crystal	symmetry	system	functional	remark	result	observed
SnGe	Pmma	-	PET-MAD-S 1.6 (machine-learned potential)	metallic, and in good metals electrons carry most of the heat; the lattice part leaves out scattering by electrons, so may be too high	directionally averaged lattice thermal conductivity κ_L at room temperature 17.82 W m-1 K-1; isotropic average of the lattice thermal conductivity tensor at room temperature in the absence of isotopic disorder 18.95 W m-1 K-1	-
normal spinel Al₂MgO₄	-	-3% uniaxial strain along [111]	PET-OMat-S (machine-learned potential)	-	directionally averaged lattice thermal conductivity κ_L at room temperature 32.40 W m-1 K-1; κ_ph(300 K) perpendicular to the c axis 31.49 W m-1 K-1; c-axis phonon thermal conductivity κ_ph at room temperature 34.22 W m-1 K-1; isotropic average of the lattice thermal conductivity tensor at room temperature in the absence of isotopic disorder 32.81 W m-1 K-1	unstrained Al2MgO4 (spinel, Fd-3m): thermal conductivity 15.1 W/(m K) (ceramic), thermal conductivity 0.15 W/(cm K) (single crystal, 298 K)
SiSnO₄	P2₁/c	-	PET-OMat-S (machine-learned potential)	-	directionally averaged lattice thermal conductivity κ_L at room temperature 7.775 W m-1 K-1; isotropic average of the lattice thermal conductivity tensor at room temperature in the absence of isotopic disorder 7.900 W m-1 K-1	-
ZnMgO₂	P4̄m2	at 1.5 GPa	PET-OMAD-S (machine-learned potential)	-	directionally averaged lattice thermal conductivity κ_L at room temperature 39.85 W m-1 K-1; κ_ph(300 K) perpendicular to the c axis 43.83 W m-1 K-1; c-axis phonon thermal conductivity κ_ph at room temperature 31.91 W m-1 K-1; isotropic average of the lattice thermal conductivity tensor at room temperature in the absence of isotopic disorder 43.44 W m-1 K-1	-
TaNaO₃	R3̄	-	PET-OMat-S (machine-learned potential)	-	directionally averaged lattice thermal conductivity κ_L at room temperature 4.155 W m-1 K-1; κ_ph(300 K) perpendicular to the c axis 5.214 W m-1 K-1; c-axis phonon thermal conductivity κ_ph at room temperature 2.036 W m-1 K-1; isotropic average of the lattice thermal conductivity tensor at room temperature in the absence of isotopic disorder 4.156 W m-1 K-1	-
SnCa₆O₈	Fm3̄m	at 4.5 GPa	PET-OMat-S+D3(BJ) (machine-learned potential)	-	directionally averaged lattice thermal conductivity κ_L at room temperature 11.00 W m-1 K-1; isotropic average of the lattice thermal conductivity tensor at room temperature in the absence of isotopic disorder 11.20 W m-1 K-1	-
ZnP₂	I4₁22	-	r2SCAN	-	directionally averaged lattice thermal conductivity κ_L at room temperature 7.625 W m-1 K-1; κ_ph(300 K) perpendicular to the c axis 6.481 W m-1 K-1; c-axis phonon thermal conductivity κ_ph at room temperature 9.912 W m-1 K-1; isotropic average of the lattice thermal conductivity tensor at room temperature in the absence of isotopic disorder 7.804 W m-1 K-1	ZnP2 (P41212): thermal conductivity 14 W/(m K) (single crystal, 300 K)
ZnBeTe₂	P3m1	-2.25% biaxial strain in the (0001) plane	PET-OMat-S (machine-learned potential)	-	directionally averaged lattice thermal conductivity κ_L at room temperature 18.81 W m-1 K-1; κ_ph(300 K) perpendicular to the c axis 20.26 W m-1 K-1; c-axis phonon thermal conductivity κ_ph at room temperature 15.92 W m-1 K-1; isotropic average of the lattice thermal conductivity tensor at room temperature in the absence of isotopic disorder 20.48 W m-1 K-1	-
ZnCu₂O₄	I4₁/amd	-	PET-OMat-S (machine-learned potential)	-	directionally averaged lattice thermal conductivity κ_L at room temperature 17.53 W m-1 K-1; κ_ph(300 K) perpendicular to the c axis 24.25 W m-1 K-1; c-axis phonon thermal conductivity κ_ph at room temperature 4.092 W m-1 K-1; isotropic average of the lattice thermal conductivity tensor at room temperature in the absence of isotopic disorder 18.07 W m-1 K-1	-
AlBP2	Pmc21	-	PET-OMat-S (machine-learned potential)	-	directionally averaged lattice thermal conductivity κ_L at room temperature 71.53 W m-1 K-1; isotropic average of the lattice thermal conductivity tensor at room temperature in the absence of isotopic disorder 72.36 W m-1 K-1	-
WAl₂O₆	P3̄1m	at 5 GPa	PET-MAD-S 1.6 (machine-learned potential)	-	directionally averaged lattice thermal conductivity κ_L at room temperature 25.91 W m-1 K-1; κ_ph(300 K) perpendicular to the c axis 24.79 W m-1 K-1; c-axis phonon thermal conductivity κ_ph at room temperature 28.16 W m-1 K-1; isotropic average of the lattice thermal conductivity tensor at room temperature in the absence of isotopic disorder 26.21 W m-1 K-1	-
InAl₃Sb₄	P4̄3m	-	PBEsol	-	directionally averaged lattice thermal conductivity κ_L at room temperature 16.63 W m-1 K-1; isotropic average of the lattice thermal conductivity tensor at room temperature in the absence of isotopic disorder 16.77 W m-1 K-1	-
Sr₂NCl	R3̄m	-	PET-OMat-S+D3(BJ) (machine-learned potential)	-	directionally averaged lattice thermal conductivity κ_L at room temperature 4.433 W m-1 K-1; κ_ph(300 K) perpendicular to the c axis 5.314 W m-1 K-1; c-axis phonon thermal conductivity κ_ph at room temperature 2.671 W m-1 K-1; isotropic average of the lattice thermal conductivity tensor at room temperature in the absence of isotopic disorder 4.517 W m-1 K-1	-
Ga₂SbAs	R3m	4 + 4 superlattice	PET-OMat-S (machine-learned potential)	-	directionally averaged lattice thermal conductivity κ_L at room temperature 12.11 W m-1 K-1; κ_ph(300 K) perpendicular to the c axis 13.77 W m-1 K-1; c-axis phonon thermal conductivity κ_ph at room temperature 8.797 W m-1 K-1; isotropic average of the lattice thermal conductivity tensor at room temperature in the absence of isotopic disorder 12.29 W m-1 K-1	-
příbramite (CuSbSe₂)	-	-	PET-OMAD-S (machine-learned potential)	-	directionally averaged lattice thermal conductivity κ_L at room temperature 1.314 W m-1 K-1; isotropic average of the lattice thermal conductivity tensor at room temperature in the absence of isotopic disorder 1.317 W m-1 K-1	thermal conductivity 1.49 W/(m K) (300 K)
WMoTe₄	P3̄m1	2 + 2 superlattice	rVV10	-	directionally averaged lattice thermal conductivity κ_L at room temperature 13.69 W m-1 K-1; κ_ph(300 K) perpendicular to the c axis 19.91 W m-1 K-1; isotropic average of the lattice thermal conductivity tensor at room temperature in the absence of isotopic disorder 14.31 W m-1 K-1	-
Al₂GaPSb₂	P3m1	+2.4% biaxial strain in the (0001) plane	PET-OMAD-S (machine-learned potential)	-	directionally averaged lattice thermal conductivity κ_L at room temperature 13.22 W m-1 K-1; κ_ph(300 K) perpendicular to the c axis 13.61 W m-1 K-1; c-axis phonon thermal conductivity κ_ph at room temperature 12.44 W m-1 K-1; isotropic average of the lattice thermal conductivity tensor at room temperature in the absence of isotopic disorder 13.42 W m-1 K-1	-
chalcostibite CuSbS2	Pnma	at 4 GPa	PET-OMat-S (machine-learned potential)	-	directionally averaged lattice thermal conductivity κ_L at room temperature 3.284 W m-1 K-1; isotropic average of the lattice thermal conductivity tensor at room temperature in the absence of isotopic disorder 3.297 W m-1 K-1	CuSbS2 (Pnma) at ambient pressure: thermal conductivity 1.5 W/(m K) (300 K)
wurtzite CdS	P6₃mc	-	PBEsol	-	directionally averaged lattice thermal conductivity κ_L at room temperature 14.39 W m-1 K-1; κ_ph(300 K) perpendicular to the c axis 14.20 W m-1 K-1; c-axis phonon thermal conductivity κ_ph at room temperature 14.78 W m-1 K-1; isotropic average of the lattice thermal conductivity tensor at room temperature in the absence of isotopic disorder 15.16 W m-1 K-1	thermal conductivity 0.2 W/(cm K) (300 K), thermal conductivity 14 W/(m K) (greenockite, in the basal plane), thermal conductivity 16 W/(m K) (greenockite, along c)
CdMg₅Se₆	P31m	-	PET-OMAD-S (machine-learned potential)	-	directionally averaged lattice thermal conductivity κ_L at room temperature 5.187 W m-1 K-1; κ_ph(300 K) perpendicular to the c axis 4.809 W m-1 K-1; c-axis phonon thermal conductivity κ_ph at room temperature 5.944 W m-1 K-1; isotropic average of the lattice thermal conductivity tensor at room temperature in the absence of isotopic disorder 5.354 W m-1 K-1	-
CaLi₂Na₂P₂	R3̄m	-	r2SCAN	-	directionally averaged lattice thermal conductivity κ_L at room temperature 2.014 W m-1 K-1; κ_ph(300 K) perpendicular to the c axis 2.183 W m-1 K-1; c-axis phonon thermal conductivity κ_ph at room temperature 1.675 W m-1 K-1; isotropic average of the lattice thermal conductivity tensor at room temperature in the absence of isotopic disorder 2.021 W m-1 K-1	-
AlInN₂	R3̄m	+3.6% biaxial strain in the (0001) plane	PBEsol	doubtful	directionally averaged lattice thermal conductivity κ_L at room temperature 5.349 W m-1 K-1; κ_ph(300 K) perpendicular to the c axis 4.766 W m-1 K-1; c-axis phonon thermal conductivity κ_ph at room temperature 6.514 W m-1 K-1; isotropic average of the lattice thermal conductivity tensor at room temperature in the absence of isotopic disorder 5.351 W m-1 K-1	-
CaAs₂O₆	P3̄1m	-	PET-OMat-S (machine-learned potential)	-	directionally averaged lattice thermal conductivity κ_L at room temperature 12.31 W m-1 K-1; κ_ph(300 K) perpendicular to the c axis 15.70 W m-1 K-1; c-axis phonon thermal conductivity κ_ph at room temperature 5.543 W m-1 K-1; isotropic average of the lattice thermal conductivity tensor at room temperature in the absence of isotopic disorder 12.39 W m-1 K-1	-
BeNaSb	P6₃/mmc	-	PET-OMat-S+D3(BJ) (machine-learned potential)	-	directionally averaged lattice thermal conductivity κ_L at room temperature 6.492 W m-1 K-1; κ_ph(300 K) perpendicular to the c axis 8.910 W m-1 K-1; c-axis phonon thermal conductivity κ_ph at room temperature 1.656 W m-1 K-1; isotropic average of the lattice thermal conductivity tensor at room temperature in the absence of isotopic disorder 6.535 W m-1 K-1	-
HgTe	F-43m	-1% uniaxial strain along [110]	r2SCAN	doubtful: the differences between the cells may be largely numerical noise or rounding	directionally averaged lattice thermal conductivity κ_L at room temperature 1.251 W m-1 K-1; isotropic average of the lattice thermal conductivity tensor at room temperature in the absence of isotopic disorder 1.253 W m-1 K-1	unstrained HgTe (F-43m): thermal conductivity 0.02 W/(cm K)
SiSn	Cm	-	r2SCAN	doubtful	directionally averaged lattice thermal conductivity κ_L at room temperature 20.59 W m-1 K-1; isotropic average of the lattice thermal conductivity tensor at room temperature in the absence of isotopic disorder 22.60 W m-1 K-1	-
cubic Hf3N4	I-43d	-	PET-MAD-S 1.6 (machine-learned potential)	-	directionally averaged lattice thermal conductivity κ_L at room temperature 4.258 W m-1 K-1; isotropic average of the lattice thermal conductivity tensor at room temperature in the absence of isotopic disorder 4.267 W m-1 K-1	-
Cu₃SbSe₄	I4̄2m	-	PET-OMAD-S (machine-learned potential)	-	directionally averaged lattice thermal conductivity κ_L at room temperature 3.708 W m-1 K-1; κ_ph(300 K) perpendicular to the c axis 3.881 W m-1 K-1; c-axis phonon thermal conductivity κ_ph at room temperature 3.362 W m-1 K-1; isotropic average of the lattice thermal conductivity tensor at room temperature in the absence of isotopic disorder 3.737 W m-1 K-1	thermal conductivity 3 W/(m K), thermal conductivity 3.11 W/(m K) (polycrystal, 300 K, laser flash), thermal conductivity 3 W/(m K) (stannite type, 298 K)
beta-HgS	F-43m	-	PBEsol	-	directionally averaged lattice thermal conductivity κ_L at room temperature 1.664 W m-1 K-1; isotropic average of the lattice thermal conductivity tensor at room temperature in the absence of isotopic disorder 1.669 W m-1 K-1	-
Ga₃PAs₂	P6₃mc	-	PET-MAD-S 1.6 (machine-learned potential)	-	directionally averaged lattice thermal conductivity κ_L at room temperature 30.16 W m-1 K-1; κ_ph(300 K) perpendicular to the c axis 33.68 W m-1 K-1; c-axis phonon thermal conductivity κ_ph at room temperature 23.12 W m-1 K-1; isotropic average of the lattice thermal conductivity tensor at room temperature in the absence of isotopic disorder 30.86 W m-1 K-1	-
Mg₂STe	P3m1	at 2 GPa	PET-OMAD-S (machine-learned potential)	-	directionally averaged lattice thermal conductivity κ_L at room temperature 5.696 W m-1 K-1; κ_ph(300 K) perpendicular to the c axis 6.178 W m-1 K-1; c-axis phonon thermal conductivity κ_ph at room temperature 4.731 W m-1 K-1; isotropic average of the lattice thermal conductivity tensor at room temperature in the absence of isotopic disorder 5.813 W m-1 K-1	-
NaSrAs	F-43m	-	r2SCAN	-	directionally averaged lattice thermal conductivity κ_L at room temperature 3.502 W m-1 K-1; isotropic average of the lattice thermal conductivity tensor at room temperature in the absence of isotopic disorder 3.505 W m-1 K-1	-